Task: estimate the DFT-PBEsol result for MoN5Nb2Ti2 (Cm) ((001)-plane biaxial strain: +3.6%).
Answer: longest distance from Ti to its first shell of neighbours 2.213 Å and strain normal to the (001) plane -2.682 %

Q: What does DFT-PBEsol give for Cd2Ta2O7 (Fd-3m)?
A: The calculated band gap is 1.99 eV.
When it is measured, the band gap is 3.35 eV.

Q: What does PET-MAD-S 1.6 (machine-learned potential) give for dihafnium sulfide (P63/mmc) ((11-20)-plane biaxial strain: +0.75%)?
A: The energy relative to the unstrained cell is 1.715 meV/atom and the mean in-plane stress, positive in tension is 1.812 GPa.

Q: What does DFT (LDA) give for AlNbRu2 (P4/mmm) (sheared by +2.25% between the [110] and [001] axes)?
A: The lowest optical phonon at the zone centre (negative if imaginary) is 159.6 cm⁻¹.

Task: estimate the DFT (LDA) result for Fe2O5Sr3 (Immm) (+1% (001) biaxial strain, out-of-plane dimension fixed).
Answer: density of states within about 0.2 eV of the Fermi level 0.503 states/eV per atom, spin polarisation near the Fermi level -71.28 % and largest spin moment on one atom 2.341 μB
In experiments on Fe2O5Sr3 (Immm), the ordered moment is 2.76 μB (for Fe, at 1.4 K, by neutron diffraction, on a powder).

Task: estimate the PBE+U result for As3GdNi5 (Cmcm).
Answer: calculated gap between filled and empty bands at the mesh's k-points, which can be wider than the band gap (0 if under 0.1 eV) 0.00 eV

Q: What does DFT (LDA) give for CaPbHf2O6 (Amm2) (at 5 GPa)?
A: The calculated smallest direct gap is 3.151 eV.

Task: estimate the DFT-r2SCAN result for CdHg3S3Se3Zn2 (P31m).
Answer: density 6.448 g/cm³, mean distance to the nearest neighbour 2.458 Å, lattice constant a 7.187 Å, lattice constant c 6.782 Å and mean distance from the Hg site to its 4 nearest neighbours 2.588 Å